1. TaCo2Al (Fm-3m), -1.5% biaxial strain in the (001) plane: PBEsol (remark: without LO-TO splitting) highest-frequency Γ mode without LO–TO splitting 337 cm⁻¹
2. Ru<sub>2</sub>BaSb<sub>2</sub> (I4/mmm): HSE06 V/N 24 A^3/atom
3. delta′-niobium nitride, ε_[1-100] = -1.5%, uniaxial: HISS density of states N(E) averaged over approximately E<sub>F</sub> ± 0.2 eV 0.108 states/eV per atom, energy relative to the unstrained structure 4.732 meV per atom, uniaxial tensile stress (negative in compression) -9.758 GPa
4. NiAs-type beryllium sulfide: r2SCAN+D3(BJ) density ρ 2.808 g/cm^3, mean nearest-neighbour (NN) spacing 2.299 Å, a-axis length 3.279 Å, cell length c 5.219 Å, min. NN distance for Be 2.299 Å [experiment: BeS (cubic, F-43m): density 2.36 g/cm³ (298 K)]
5. CdBaOPo (P6<sub>3</sub>mc), biaxial ε<sub>∥</sub> = +2.25%, (10-10) plane: HSE06 theoretical smallest valence-to-conduction band gap at the same k-point 1.280 eV
6. Ca4GeSe5 (I4): LDA reciprocal of the direction-averaged inverse hole effective mass 0.450 m₀
7. L12 Pt<sub>3</sub>Hf (Pm-3m): LDA ΔH<sub>f</sub> -1.2 eV atom⁻¹ [experiment: Pt3Hf (P63/mmc): formation enthalpy -513 kJ/mol (298 K)]
8. CuAl<sub>2</sub> (C2/c): EAM (force field) V/N 15 A^3/atom [experiment: CuAl2 (I4/mcm): volume 14.96 Å³/atom (diffraction)]
9. TaWS2Se2 (P3m1), +3% biaxial strain in the (0001) plane: r2SCAN+D3(BJ) a-axis length 3.408 Å, cell length c 12.53 Å, density ρ 7.734 g/cm^3, mean nearest-neighbour (NN) spacing 2.501 Å, shortest bond length from Se to its first coordination sphere 2.562 Å, maximum first-shell bond length around selenium 2.599 Å
10. Bi<sub>2</sub>BaS<sub>4</sub> (Cmcm): LDA (remark: doubtful: it includes the strain energy of another functional's geometry) ΔH<sub>f</sub> -1.0 eV atom⁻¹
11. palladium ditelluride (PdTe<sub>2</sub>) (P-3m1), ε_[11-20] = +2%, uniaxial: r2SCAN a-axis length 4.070 Å, cell length c 5.216 Å, density ρ 7.925 g/cm^3, mean nearest-neighbour (NN) spacing 2.719 Å, shortest bond length from Te to its first coordination sphere 2.719 Å, maximum first-shell bond length around tellurium 2.730 Å [experiment: unstrained PdTe2 (Cd(OH)2 type, P-3m1): a = 4.037, c = 5.126 Å (293 K, X-ray powder diffraction); unstrained PdTe2 (CdI2 type, P-3m1): density 8.29 g/cm³ (polycrystal)]
12. CuCaO<sub>2</sub> (P4/mmm), biaxial ε<sub>∥</sub> = -1.6%, (110) plane: MS-PBEl V/N 12 A^3/atom